Simulation summary

- C₃₀H₁₅IN₉ [#1], under 3 GPa pressure: vdW-DF2 (remark: doubtful: the cell isn't fully relaxed) cell volume per atom 10.7 Å³ per atom [lab value: C30H15IN9 (P1) at ambient pressure: volume 12.48 Å³/atom (293 K, diffraction)]